Calculated properties

DFT-HSE06 gives MgPbGeO$_{4}$ in Pmc2$_{1}$ (using the CdPbGeO$_{4}$ cell parameters) a calculated smallest direct gap of 0.910 eV.
DFT-HSE06 predicts that Cs$_{2}$LiInCl$_{6}$ in Fm-3m has a calculated smallest direct gap of 4.339 eV.
DD-r2SCANH gives CsRb$_{2}$InBr$_{4}$ in P2/m (+3.6% strain along [010], no Poisson relaxation) a calculated smallest direct gap of 5.570 eV.
r2SCAN+D3(BJ) predicts that ZnBiI in Cmcm (+1.6% strain along [001], no Poisson relaxation) (remark: doubtful: the gap is so narrow that the bands may be crossed or inverted) has a calculated smallest direct gap of 0.068 eV.
DFT-HSE06 gives Ca$_{2}$BiI in R-3m a calculated smallest direct gap of 1.711 eV.
DFT-PBEsol predicts that Al$_{3}$As$_{2}$Bi in Imm2 has a calculated smallest direct gap of 0.585 eV.
DD-r2SCANH gives cubic perovskite SrSiO$_{3}$ (5 GPa) a calculated smallest direct gap of 7.309 eV.
DFT-HSE06 predicts that GeSi$_{3}$ in Pmmn (biaxial ε$_{∥}$ = -1.5%, (001) plane) has a calculated smallest direct gap of 1.351 eV.
DFT-r2SCAN gives Mg$_{3}$HgTe$_{4}$ in P-43m (ε_[001] = -1.5%, uniaxial) a calculated smallest direct gap of 1.522 eV.
GW (G0W0 from r2SCAN) gives GaAlInB$_{2}$N$_{5}$ in Cm (biaxial ε$_{∥}$ = -0.8%, (001) plane) a calculated smallest direct gap of 3.324 eV.
DFT-HSE06 gives AgSbS in C2/m a calculated smallest direct gap of 0.678 eV.
r2SCAN+D3(BJ) gives CdI2-type HfSe$_{2}$ (shear strain of +2.4% between the [1-100] and [11-20] directions) a calculated smallest direct gap of 1.611 eV. Measurements on unstrained HfSe2 (1T, P-3m1) find a smallest direct gap of 2.02 eV (reflectivity).
r2SCAN+D3(BJ) predicts that S in P3221 has a calculated smallest direct gap of 2.338 eV.
DD-PBE0 predicts that WMo$_{2}$Se$_{2}$Te$_{4}$ in P-6m2 (biaxial ε$_{∥}$ = -1.5%, (0001) plane) has a calculated smallest direct gap of 1.016 eV.
DFT (LDA) predicts that MgYScHfO$_{6}$ in R3 has a calculated smallest direct gap of 4.560 eV.
HSEsol+SOC predicts that InGaAl4N6 in Cm has a calculated smallest direct gap of 3.582 eV.